First-principles data

NbMoS3Se (P3m1); LDA (remark: doubtful); density of states within about 0.4 eV of the Fermi energy: 0.387 states/eV per atom
Mg₃CdZn₂O₆ (P3m1); LDA; incompressibility: 136 GPa
VCoSi (Pnma); PBE; volume: 12.0 Å3/atom [expt.: volume = 12.23 Å³/atom (293 K, diffraction)]
YNi2B2C (I4/mmm), (100) surface, 7.1 Å film; PBE+rVV10L; density of states within about 0.2 eV of the Fermi energy: 0.521 states/eV per atom
NiAuSn6Bi2 (C2); r²SCAN; density of states within about 0.4 eV of the Fermi energy: 0.443 states/eV per atom
vacancy-ordered double perovskite Rb₂TiCl₆ (111) surface (Fm3̄m), 22.8 Å thick; PBEsol; ionization potential: 6.62 eV
ordered Mo₀.₅W₀.₅S₂, two-dimensional (2D) nanosheet; Stillinger-Weber (force field) (remark: doubtful: the cell and its end members may not have kept one structure); alloy formation energy referenced to the corresponding WS₂ and MoS₂ sheets: 0.068 meV/atom
GaSc₃O₆ (R3̄), neutral vacant oxygen site, 40-site supercell, all Δμ = 0 relative to the elemental phases; SevenNet-0+D3(BJ) (machine-learned potential); energy of formation: 6.18 eV
MoSi2-type Zr2Pd (I4/mmm); MACE-MPA-0 (machine-learned potential); E_form: -0.50 eV per atom
WGeSi (I4mm), (110) surface, 4.6 Å film; PBEsol; surface formation energy: 2.16 J/m^2
Rh₂P (Fm3̄m), neutral phosphorus-on-rhodium antisite, supercell of 24 atoms, under rhodium-rich conditions; r2SCAN+rVV10 (remark: doubtful: it includes the strain energy of another functional's geometry); energy of formation: 5.30 eV
ordered Hf₀.₂₅Zr₀.₂₅Ti₀.₅O₂ (P2); PET-OMat-S (machine-learned potential); volume: 13.0 Å3/atom